Within r²SCAN, Ga2Ni2LaMg in P-3m1 is found to have an e-ph resistivity at 300 K (I ∥ ab) of 21.25 uOhm cm, a c-axis electron-phonon resistivity at 300 K of 63.49 uOhm cm, a λ_ep of 0.483 and a conduction-electron mean free path at 300 K of 5.876 nm. Ir2SrGe2 in I4/mmm was studied in PBEsol, where its e-ph resistivity at 300 K (I ∥ ab) equals 25.09 uOhm cm, its c-axis electron-phonon resistivity at 300 K equals 11.46 uOhm cm, its λ_ep equals 0.235 and its conduction-electron mean free path at 300 K equals 12.47 nm. Within PBEsol, Pd in R-3m is found to have an e-ph resistivity at 300 K (I ∥ ab) of 12.35 uOhm cm, a c-axis electron-phonon resistivity at 300 K of 20.86 uOhm cm, a λ_ep of 0.405 and a conduction-electron mean free path at 300 K of 4.807 nm. Experiment gives Pd (Fm-3m) a resistivity of 10.54 μΩ cm (293 K). Experiment gives Pd (fcc, Fm-3m) a resistivity of 10.8 μΩ cm (273 K). AlCuNiNb in P63mc (lattice fixed to that of ZrNiCuAl) was studied in r²SCAN, where its e-ph resistivity at 300 K (I ∥ ab) equals 124.6 uOhm cm, its c-axis electron-phonon resistivity at 300 K equals 187.8 uOhm cm, its λ_ep equals 0.757 and its conduction-electron mean free path at 300 K equals 1.578 nm. Within PBEsol, HfAlB4 in P6/mmm (1 + 1 superlattice) is found to have an e-ph resistivity at 300 K (I ∥ ab) of 10.44 uOhm cm, a c-axis electron-phonon resistivity at 300 K of 11.39 uOhm cm, a λ_ep of 0.367 and a conduction-electron mean free path at 300 K of 12.69 nm. NiAs-type titanium arsenide (P = 2 GPa) was studied in PBEsol, where its e-ph resistivity at 300 K (I ∥ ab) equals 49.24 uOhm cm, its c-axis electron-phonon resistivity at 300 K equals 24.53 uOhm cm, its λ_ep equals 0.345 and its conduction-electron mean free path at 300 K equals 3.646 nm. Within r²SCAN, GaZn2Ru4Ge in P4/mmm is found to have an e-ph resistivity at 300 K (I ∥ ab) of 14.66 uOhm cm, a c-axis electron-phonon resistivity at 300 K of 15.14 uOhm cm, a λ_ep of 0.535 and a conduction-electron mean free path at 300 K of 4.054 nm. Within r²SCAN, BaLaZn2Ga2 in P-3m1 is found to have an e-ph resistivity at 300 K (I ∥ ab) of 37.62 uOhm cm, a c-axis electron-phonon resistivity at 300 K of 114.0 uOhm cm, a λ_ep of 0.341 and a conduction-electron mean free path at 300 K of 7.490 nm. ZnZr2La in P4/mmm was studied in r²SCAN, where its e-ph resistivity at 300 K (I ∥ ab) equals 42.55 uOhm cm, its c-axis electron-phonon resistivity at 300 K equals 79.97 uOhm cm, its λ_ep equals 0.534 and its conduction-electron mean free path at 300 K equals 3.719 nm. ZrTaN2 in P-62m (lattice fixed to that of TaNbN2) was studied in r²SCAN, where its e-ph resistivity at 300 K (I ∥ ab) equals 18.39 uOhm cm, its c-axis electron-phonon resistivity at 300 K equals 35.22 uOhm cm, its λ_ep equals 0.433 and its conduction-electron mean free path at 300 K equals 5.352 nm. Within PBEsol, Ta2ZrV2N5 in P3m1 (on the lattice of Ta2NbV2N5) is found to have an e-ph resistivity at 300 K (I ∥ ab) of 18.87 uOhm cm, a c-axis electron-phonon resistivity at 300 K of 149.9 uOhm cm, a λ_ep of 0.238 and a conduction-electron mean free path at 300 K of 15.94 nm. Within r²SCAN, InRh2Mg in P4/mmm is found to have an e-ph resistivity at 300 K (I ∥ ab) of 4.170 uOhm cm, a c-axis electron-phonon resistivity at 300 K of 4.197 uOhm cm, a λ_ep of 0.107 and a conduction-electron mean free path at 300 K of 32.45 nm. Within r²SCAN, PtCaAs in P-6m2 (lattice fixed to that of LaPtAs) is found to have an e-ph resistivity at 300 K (I ∥ ab) of 22.96 uOhm cm, a c-axis electron-phonon resistivity at 300 K of 84.60 uOhm cm, a λ_ep of 0.647 and a conduction-electron mean free path at 300 K of 4.934 nm. In the lab, unstrained PtCaAs (tetragonal noncentrosymmetric PtCaAs type, I41md) shows an electron–phonon coupling constant of 0.5 (ceramic, by McMillan's formula, specific heat and Tc). Within r²SCAN, LaAu2ZnGa2 in P-3m1 is found to have an e-ph resistivity at 300 K (I ∥ ab) of 30.73 uOhm cm, a c-axis electron-phonon resistivity at 300 K of 70.67 uOhm cm, a λ_ep of 0.906 and a conduction-electron mean free path at 300 K of 3.946 nm. Zn2Ni2MoTi in P-3m1 was studied in r²SCAN, where its e-ph resistivity at 300 K (I ∥ ab) equals 27.41 uOhm cm, its c-axis electron-phonon resistivity at 300 K equals 28.82 uOhm cm, its λ_ep equals 0.226 and its conduction-electron mean free path at 300 K equals 7.504 nm. AuPt3 in P-6m2 was studied in PBEsol, where its e-ph resistivity at 300 K (I ∥ ab) equals 12.41 uOhm cm, its c-axis electron-phonon resistivity at 300 K equals 27.89 uOhm cm, its λ_ep equals 0.491 and its conduction-electron mean free path at 300 K equals 4.972 nm. Sn2InTi6 in P-62m was studied in r²SCAN, where its e-ph resistivity at 300 K (I ∥ ab) equals 188.4 uOhm cm, its c-axis electron-phonon resistivity at 300 K equals 30.91 uOhm cm, its λ_ep equals 0.403 and its conduction-electron mean free path at 300 K equals 2.852 nm. In5CoY in P4/mmm was studied in r²SCAN, where its e-ph resistivity at 300 K (I ∥ ab) equals 11.39 uOhm cm, its c-axis electron-phonon resistivity at 300 K equals 21.52 uOhm cm, its λ_ep equals 0.213 and its conduction-electron mean free path at 300 K equals 14.77 nm. ordered Ga0.4Al0.6 in R-3m was studied in r²SCAN, where its e-ph resistivity at 300 K (I ∥ ab) equals 5.261 uOhm cm, its c-axis electron-phonon resistivity at 300 K equals 4.788 uOhm cm, its λ_ep equals 0.698 and its conduction-electron mean free path at 300 K equals 11.54 nm. T′-phase lanthanum cuprate was studied in PBEsol, where its e-ph resistivity at 300 K (I ∥ ab) equals 18.15 uOhm cm, its c-axis electron-phonon resistivity at 300 K equals 19810 uOhm cm, its λ_ep equals 0.173 and its conduction-electron mean free path at 300 K equals 14.61 nm. Within r²SCAN, Zr6Si2Al in P-62m is found to have an e-ph resistivity at 300 K (I ∥ ab) of 176.2 uOhm cm, a c-axis electron-phonon resistivity at 300 K of 55.07 uOhm cm, a λ_ep of 0.797 and a conduction-electron mean free path at 300 K of 1.979 nm. Within r²SCAN, Zn2CuAg in I4/mmm is found to have an e-ph resistivity at 300 K (I ∥ ab) of 4.499 uOhm cm, a c-axis electron-phonon resistivity at 300 K of 4.864 uOhm cm, a λ_ep of 0.350 and a conduction-electron mean free path at 300 K of 17.29 nm. AgTi2Zr in P4/mmm was studied in r²SCAN, where its e-ph resistivity at 300 K (I ∥ ab) equals 41.50 uOhm cm, its c-axis electron-phonon resistivity at 300 K equals 61.15 uOhm cm, its λ_ep equals 0.369 and its conduction-electron mean free path at 300 K equals 3.853 nm. SrCd2Ga2 in I4/mmm was studied in PBEsol, where its e-ph resistivity at 300 K (I ∥ ab) equals 14.14 uOhm cm, its c-axis electron-phonon resistivity at 300 K equals 8.090 uOhm cm, its λ_ep equals 0.330 and its conduction-electron mean free path at 300 K equals 12.94 nm. Within r²SCAN, RuW2Ta3 in P3m1 is found to have an e-ph resistivity at 300 K (I ∥ ab) of 9.018 uOhm cm, a c-axis electron-phonon resistivity at 300 K of 9.960 uOhm cm, a λ_ep of 0.239 and a conduction-electron mean free path at 300 K of 14.34 nm. Within PBEsol, Ta in Im-3m (+1% uniaxial strain along [001]) is found to have an e-ph resistivity at 300 K (I ∥ ab) of 12.61 uOhm cm, a c-axis electron-phonon resistivity at 300 K of 12.97 uOhm cm, a λ_ep of 0.954 and a conduction-electron mean free path at 300 K of 3.615 nm. Measurements on unstrained Ta (Im-3m) find a resistivity of 13.1 μΩ cm (293 K) and an electron–phonon coupling constant of 0.69 (tunnelling). Measurements on unstrained Ta (body-centered cubic, Im-3m) find a resistivity of 13.5 μΩ cm (293 K). Within r²SCAN, GaZn2Sc3 in P-3m1 is found to have an e-ph resistivity at 300 K (I ∥ ab) of 26.65 uOhm cm, a c-axis electron-phonon resistivity at 300 K of 28.01 uOhm cm, a λ_ep of 0.240 and a conduction-electron mean free path at 300 K of 5.984 nm. Within PBEsol, CuRu2Hf3 in P4/mmm (remark: doubtful) is found to have an e-ph resistivity at 300 K (I ∥ ab) of 20.59 uOhm cm and a λ_ep of 0.444. Within r²SCAN, RuTi2Nb in P4/mmm is found to have an e-ph resistivity at 300 K (I ∥ ab) of 31.53 uOhm cm, a c-axis electron-phonon resistivity at 300 K of 57.43 uOhm cm, a λ_ep of 0.878 and a conduction-electron mean free path at 300 K of 3.352 nm. ZrZn2Sb in I-4m2 was studied in r²SCAN, where its e-ph resistivity at 300 K (I ∥ ab) equals 23.73 uOhm cm, its c-axis electron-phonon resistivity at 300 K equals 39.98 uOhm cm, its λ_ep equals 0.389 and its conduction-electron mean free path at 300 K equals 6.862 nm. CuPt2 in I4/mmm was studied in r²SCAN, where its e-ph resistivity at 300 K (I ∥ ab) equals 10.05 uOhm cm, its c-axis electron-phonon resistivity at 300 K equals 12.08 uOhm cm, its λ_ep equals 0.390 and its conduction-electron mean free path at 300 K equals 7.641 nm. Within r²SCAN, Ni6Ge2Si in P-6 is found to have an e-ph resistivity at 300 K (I ∥ ab) of 18.14 uOhm cm, a c-axis electron-phonon resistivity at 300 K of 11.90 uOhm cm, a λ_ep of 0.218 and a conduction-electron mean free path at 300 K of 11.17 nm.